DFT-PBE predicts that Sr4ScNbS8 (C2/m) has a mean first-shell distance ⟨R⟩ for the S site of 2.532 Å. MACE-MPA-0 (machine-learned potential) gives cubic Laves phase Ni2La (+1% (111) biaxial strain) a volume per atom of 17 A^3/atom. Measurements on unstrained Ni2La (Fd-3m) find a volume of 16.80 Å³/atom (diffraction). PET-OMAD-S (machine-learned potential) gives the gallium telluride GaTe (P63/mmc, no. 194) (remark: doubtful: it includes the strain energy of another functional's geometry) a ΔE relative to P-6m2 of 156.6 meV per atom. PET-OMat-S (machine-learned potential) predicts that ordered Si0.5Ge0.5 (Cm, no. 8) (uniaxial strain ε = +3% along [100]) has an E(ε) − E(0) of 7.744 meV per atom and a uniaxial normal stress (compression negative) of 3.722 GPa.